NbNi5 (space group F-43m), at 4 GPa by PET-OMat-S (machine-learned potential) => mean atomic volume 11.7 Å³/atom
ZnRhIr2 (space group I-4m2) by SevenNet-0 (machine-learned potential) => mean atomic volume 14.2 Å³/atom
Pd3Al2GaO6 (space group C2/m) by GGA-PBEsol => mean atomic volume 10.6 Å³/atom
PbO (space group P213) by vdW-DF-cx (remark: doubtful: this method may have relaxed the cell to another structure than the given one) => mean atomic volume 18.7 Å³/atom; vs experimental value: PbO (P4/nmm): volume 19.68 Å³/atom (77 K, diffraction)
ZnMgFr2I6 (space group P-3m1) by r²SCAN => mean atomic volume 42.0 Å³/atom
half-Heusler IrTiAs, at p = 2 GPa by GGA-PBEsol => mean atomic volume 16.7 Å³/atom
Sc3Pd2Ag (space group P4/mmm) by LDA => mean atomic volume 17.5 Å³/atom
AgLaOS (space group Cmme) by vdW-DF2 => mean atomic volume 21.4 Å³/atom; vs experimental value: AgLaOS (P4/nmm): volume 18.53 Å³/atom (diffraction)